Calculated properties

formula & space group & case & functional & remark & result & experiment \\
\hline
CdSb$_{2}$O$_{6}$ & P-31m, no. 162 & - & hybrid DFT (HSE06) & - & computed band gap 3.56 eV & band gap = 3.48 eV (powder, diffuse reflectance) \\
(11-20)-oriented W$_{5}$Ta$_{2}$ surface & R-3m, no. 166 & - & DFT (r2SCAN) & - & γ$_{surf}$ 3.36 J/m² & - \\
CuSbS & Pnma, no. 62 & - & hybrid DFT (HSE06) & - & net spin moment 0.00 μ_B/atom & - \\
Bi$_{2}$Pb$_{3}$S$_{6}$ & C2/m, no. 12 & - & r2SCAN+rVV10 & - & volume per atom 26.2 Å3/atom & Bi2Pb3S6 (Cmcm): volume = 25.89 Å³/atom (diffraction) \\
(001)-oriented Bi$_{8}$Ge$_{7}$TcTe$_{20}$ surface & P1, no. 1 & - & r2SCAN+rVV10 & - & γ$_{surf}$ 0.16 J/m² & - \\
CsCl-type OsTi & - & neutral Os vacancy defect (Vac$_\text{Os}$) & DFT (r2SCAN) & - & total magnetic moment difference (cell with one vacancy minus perfect cell) 0.00 μ_B & - \\
(10-12)-oriented hexagonal dicobalt germanide surface & - & - & DFT (r2SCAN) & perhaps lowered by a distortion & γ$_{surf}$ 1.40 J/m² & - \\
orthorhombic barium orthosilicate & Pnma, no. 62 & - & DFT (r2SCAN) & - & E$_{form}$ -3.26 eV/atom & formation enthalpy = -2287.8 kJ/mol (298 K) \\
(210)-oriented In$_{2}$CaSe$_{4}$ surface & Fddd, no. 70 & - & r2SCAN+rVV10 & - & γ$_{surf}$ 0.49 J/m² & - \\
(001)-oriented GaHf$_{2}$Sb$_{3}$ surface & P-4m2, no. 115 & - & DFT (r2SCAN) & - & work function φ 4.80 eV & - \\
Dy5SnSe4 & #87 & - & r2SCAN+rVV10 & 4f moments left out & net spin moment 0.00 μ_B/atom & - \\
FeNiCuGe2 & P3m1 & (01-11) surface, slab: large & DFT (r2SCAN) & - & E$_{ad}$ of H using r²SCAN -0.18 eV & - \\
(11-20)-oriented Rb$_{6}$OBr$_{4}$ surface & R-3c, no. 167 & - & r2SCAN+rVV10 & - & valence band maximum below the vacuum level 3.35 eV & - \\
NaH8BC4O4 & C2/c & - & r2SCAN+rVV10 & - & bulk modulus K 14 GPa & - \\
PaSbO5 & C2/c & - & DFT (r2SCAN) & - & bulk modulus K 193 GPa & - \\
γ′-GaNi$_{3}$ & - & - & DFT (r2SCAN) & - & E$_{form}$ -0.28 eV/atom & - \\